PBE+D3 predicts that demicheleite-(Br) (bismuth sulfide bromide) (uniaxial [010] strain of +3.6%) has a calculated direct gap Eg,dir of 1.906 eV. Experimentally, BiSBr (Pnma) has a smallest direct gap of 2.25 eV (nanostructure, optical absorption). PET-OMAD-S (machine-learned potential) gives CaCdLi10 (No. 191) an E_form of 0.1 eV atom⁻¹. GGA-PBE predicts that an isolated sheet of ZnGeCl6 (constrained to the ZnGeBr6 lattice) has an electron affinity χ of 5.6 eV. GGA-PBEsol predicts that MgZnSSe (No. 156) (-1.2% equibiaxial strain in (0001)) (remark: without LO-TO splitting) has an ω_max(Γ) of 356 cm^-1. GGA-PBE gives FeLa2BiO6 (No. 148) (uniaxial [1-100] strain of -0.8%) a maximum spin magnetic moment on a single atom of 4.123 Bohr magnetons. SevenNet-l3i5 (machine-learned potential) gives Li2CdGeO4 (No. 12) an atomic volume of 11 A^3/atom. In experiments on Li2CdGeO4 (Pmn21), the volume is 11.65 Å³/atom (diffraction). GGA-PBE gives CsAgO (I4/mmm) (started as I4/mmm) a calculated direct gap Eg,dir of 1.431 eV. SCAN gives Ti3Co3Ge2Si (No. 174) an electronic density of states at the Fermi level N(EF) of 0.769 states/eV per atom. vdW-DF-cx predicts that GaAlNSb (P3m1) (on the lattice of GaAlNAs) has a calculated electronic band gap of 0.0 eV. LDA predicts that NbMoS2Se2 (No. 156) has a DOS near EF (about ±0.2 eV) of 0.475 states/eV per atom. PET-OMat-S (machine-learned potential) gives Cu2SeTe (No. 187) an atomic volume of 19 A^3/atom. GGA-PBEsol gives delta-molybdenum mononitride (No. 186) ((0001) biaxial strain, ε∥ = +1.5%, ε⊥ = 0) a DOS near EF (about ±0.4 eV) of 0.397 states/eV per atom, an energy difference ΔE with respect to the unstrained lattice of 9.630 meV/atom and a mean in-plane stress (negative in compression) of 11.02 GPa. MACE-MPA-0 (machine-learned potential) gives an isolated sheet of HfSSe (biaxially strained in plane by +0.8%) an energy difference ΔE with respect to the unstrained lattice of 1.277 meV/atom and a mean normal membrane stress (tension positive) of 0.625 N/m. GGA-PBEsol gives In3P2As (No. 156) a bulk modulus B0 of 62 GPa. rigid-ion Morse (force field) predicts that SrCaZrTiO6 (P4/n) (-1.2% uniaxial strain along [110]) has an atomic volume of 13 A^3/atom. GGA-PBE gives MnCdZn2O4 (No. 6) a magnetic moment per atom of 0.6 μB per atom. r²SCAN+D3(BJ) gives Cu2In3 (No. 12) an atomic volume of 19 A^3/atom. PET-OMAD-S (machine-learned potential) gives Au3Cd (No. 221) (external pressure of 3 GPa) an atomic volume of 17 A^3/atom. As measured, Au3Cd (P4/mmm) at ambient pressure has a volume of 17.46 Å³/atom (diffraction). HSE06@PBE gives Li2SbNbO6 (No. 148) (uniaxial [0001] strain of +1.5%, laterally clamped) a calculated electronic band gap of 4.6 eV. GGA-PBE gives YGaS3 (No. 161) (external pressure of 0.5 GPa) a mh* (harmonic average over directions) of 0.705 m_e. PET-OMat-S (machine-learned potential) gives PdNi (No. 166) an E_form of 0.1 eV atom⁻¹. MACE-MPA-0+D3(BJ) (machine-learned potential) predicts that Cu2InGaO4 (No. 164) ((0001) biaxial strain, ε∥ = +2.4%, ε⊥ = 0) (remark: without LO-TO splitting) has an ω_max(Γ) of 647 cm^-1. PBE+D3(BJ) predicts that SiGeN2F2 (No. 65) (external pressure of 3 GPa) has a unit cell dimension a of 5.820 Å, a b of 7.195 Å, a c lattice constant of 2.836 Å, a density of 4.662 g/cm3, a mean nearest-neighbour (NN) spacing of 1.870 Å and a maximum first-shell bond length around nitrogen of 1.812 Å. rVV10 gives γ-GaSe (R3m) (remark: without LO-TO splitting) an ω_max(Γ) of 287 cm^-1. When it is measured, the highest zone-centre phonon is 307.4 cm⁻¹ (γ, single crystal, 298 K, A1 mode, Raman scattering).